DFT results

formula, symmetry, case, measured, theory, remark, result
orthorhombic CoZrNi2Si4, Pmm2, at the lattice parameters of CoPtNi2Si4, -, OFR2, -, density of states within about 0.2 eV of the Fermi level 0.491 states/eV per atom
tetragonal ZnGa3, P4/mmm, "uniaxial [110] strain of +1.5%, laterally clamped", -, PBEsol, doubtful, energy relative to the unstrained cell 0.756 meV/atom
tetragonal Ba4Zn6TlGaSn8, I-42m, -, -, r2SCAN, -, density of states within about 0.4 eV of the Fermi level 0.260 states/eV per atom
monoclinic KBe2F5, C2, -0.5% uniaxial strain parallel to [001], -, HSE06, -, lattice constant a 8.074 Å; lattice constant b 4.505 Å; lattice constant c 6.043 Å; density 2.304 g/cm³; mean distance to the nearest neighbour 1.673 Å; shortest distance from F to its first shell of neighbours 1.489 Å
tetragonal Y2OsPt3Si4, P-4m2, "(001) biaxial strain, ε = +2.4%", -, WC, -, calculated band gap 0.0 eV
rhombohedral Au3NbSe3Te, R3m, -, -, r2SCAN, -, onset of strong absorption (10 per μm) 1.821 eV; reflectance at 589 nm 38.12 %; refractive index at 589 nm 4.016; extinction coefficient at 589 nm 0.895; refractive index at 193 nm 1.890; extinction coefficient at 193 nm 1.122
cubic manganese aluminum, Pm-3m, +1.5% uniaxial strain parallel to [111], -, HSE06, -, net magnetic moment 1.7 μB per atom
rhombohedral Mg3VCo4, R-3m, -, -, SevenNet-0 (machine-learned potential), -, lowest optical phonon at the zone centre (negative if imaginary) 106.7 cm⁻¹
trigonal In2Al2NP3, P3m1, -, -, AM05, doubtful: it includes the strain energy of another functional's geometry, formation energy -0.2 eV per atom
tetragonal ditantalum silicide, I4/mcm, +2.4% uniaxial strain parallel to [110], -, MACE-MPA-0 (machine-learned potential), -, volume 16 Å³ per atom
tetragonal Cu3AgSn5, I-4m2, -, -, r2SCAN, doubtful, density of states within about 0.2 eV of the Fermi level 0.340 states/eV per atom
KAlHfTiO6, F-43m, -, -, MACE-MPA-0 (machine-learned potential), -, lowest optical phonon at the zone centre (negative if imaginary) -288.5 cm⁻¹
monoclinic Co3RuAg6Cu6, Pm, -, -, PET-OMat-S (machine-learned potential), -, volume 14 Å³ per atom
tetragonal EuPd2Si2, P4/nmm, -, -, HSEsol, -, net magnetic moment 1.4 μB per atom
B-tantala, C2/c, +1.5% uniaxial strain parallel to [100], "unstrained Ta2O5 (Amm2): band gap 4.0 eV (powder, diffuse reflectance)", HSE06, -, "calculated smallest direct gap 4.744 eV; energy relative to the unstrained cell 2.174 meV/atom; uniaxial stress, positive in tension 4.056 GPa"
HfV3Mg2C2, P3m1, -, -, PBEsol+DMFT, -, largest lasting moment of a d shell in the paramagnet 0.273 μB; largest instantaneous moment of a d shell 1.853 μB; mass enhancement of the quasiparticles 1.208